DFT results

When monoclinic Cd6SSe2Te3 in Pm is calculated with BEEF-vdW, the harmonic average of the effective mass of holes over crystal directions is 0.162 m_e.
We ran MACE-MPA-0 (machine-learned potential) on orthorhombic PbGe2 (lead germanide) in Imm2 and found that its heat of formation is 0.19 eV atom⁻¹.
When In5AlP6 in P-4m2 is calculated with DFT-r2SCAN, the volume is 24.8 Å^3/atom.
We ran DFT-PBEsol on ScInN2 in P4/nmm (+1.5% biaxial strain in the (001) plane) and found that its volume is 12.1 Å^3/atom.
When tetragonal CaCuPtSi2 (calcium copper platinum silicide) in I-4m2 (+1.2% biaxial strain in the (001) plane) is calculated with DFT-PBEsol, the density of states within about 0.2 eV of the Fermi energy is 0.438 states/eV per atom, the E_strain is 2.221 meV/atom and the mean biaxial stress (tension positive) is 1.821 GPa.
We ran DFT-r2SCAN on cubic MgInGa4O8 (magnesium indium gallium oxide) in F-43m and found that its volume is 11.2 Å^3/atom.
When cubic Zr2Rh6B (zirconium rhodium boride) in Fm-3m is calculated with DFT-HSE06, the heat of formation is -1.04 eV atom⁻¹.
When trigonal LaCaCu2Ga2 intermetallic in P-3m1 (on the lattice of SrCaCu2Ga2) is calculated with DFT-HSE06, the density of states within about 0.2 eV of the Fermi energy is 0.639 states/eV per atom.
We ran rVV10 on monoclinic Sn2PtS4Se2 in C2/m (remark: without LO-TO splitting) and found that its highest optical phonon frequency at Γ is 297 1/cm.
When MgO (magnesium oxide) is calculated with PET-MAD-S 1.6 (machine-learned potential), the volume is 9.3 Å^3/atom. When it is measured, the volume is 9.44 Å³/atom (diffraction).
We ran DFT-r2SCAN on monoclinic CaGaH5 (calcium gallium hydride) in P2_1 and found that its lowest zone-centre optic mode frequency (negative when imaginary) is 66.26 1/cm.
We ran DFT-r2SCAN on tetragonal LaCo2Si2 (lanthanum cobalt silicide) in I4/mmm (on the lattice of LaOs2Si2) and found that its density of states within about 0.2 eV of the Fermi energy is 0.650 states/eV per atom, its spin polarization ratio near the Fermi energy is 20.20 %, its maximum spin magnetic moment on a single atom is 0.940 Bohr magnetons, its Drude ħω_p (rms average over x, y and z) is 4.125 eV, its ab-plane unscreened plasma frequency is 4.018 eV and its Drude plasma energy ħω_p along the c axis is 4.331 eV.
When orthorhombic ordered BaZn2Al0.5Ga0.5Pb in Amm2 is calculated with DFT-HSE06 (remark: doubtful), the density of states within about 0.2 eV of the Fermi energy is 0.327 states/eV per atom.
When Na6OSI2 in Fm-3m is calculated with DFT-r2SCAN, the calculated smallest valence-to-conduction band gap at the same k-point is 2.937 eV.
We ran PET-MAD-S 1.6 (machine-learned potential) on Rb2InBiI6 in R-3 (-2.4% biaxial strain in the (11-20) plane) and found that its E_strain is -0.270 meV/atom and its mean biaxial stress (tension positive) is -0.382 GPa.
We ran PET-MAD-S 1.6+D3(BJ) (machine-learned potential) on tetragonal AgAlSiSe4 in I-4 (remark: without LO-TO splitting) and found that its highest optical phonon frequency at Γ is 422 1/cm.
We ran PET-OMAD-S (machine-learned potential) on ScInS2 in P63/mmc (-4.5% biaxial strain in the (0001) plane) and found that its volume is 20.0 Å^3/atom.
We ran PET-MAD-S 1.6 (machine-learned potential) on rhombohedral LaTiN2 (lanthanum titanium nitride) in R-3m and found that its volume is 13.0 Å^3/atom.
When tetragonal Zr4PtCu intermetallic in I422 is calculated with DFT-PBEsol, the heat of formation is -0.47 eV atom⁻¹.
We ran SevenNet-l3i5 (machine-learned potential) on hexagonal ZrNi6P4 (zirconium nickel phosphide) in P-6m2 (remark: without LO-TO splitting) and found that its highest optical phonon frequency at Γ is 406 1/cm.
We ran DFT-PBEsol on cubic NaBaHgBi intermetallic in F-43m (remark: doubtful) and found that its static dielectric constant ε0 is 39.2.
We ran DFT-r2SCAN on orthorhombic Li2PbS3 (lithium lead sulfide) in Imm2 and found that its heat of formation is -0.88 eV atom⁻¹.
We ran DFT-r2SCAN on Mg2Pd3Sb in P-3m1 (+2.4% biaxial strain in the (0001) plane) (remark: doubtful) and found that its E_strain is 12.25 meV/atom.
We ran DFT-r2SCAN on tetragonal Li2Au2TiS4 (lithium gold titanium sulfide) in I-42m and found that its heat of formation is -0.99 eV atom⁻¹.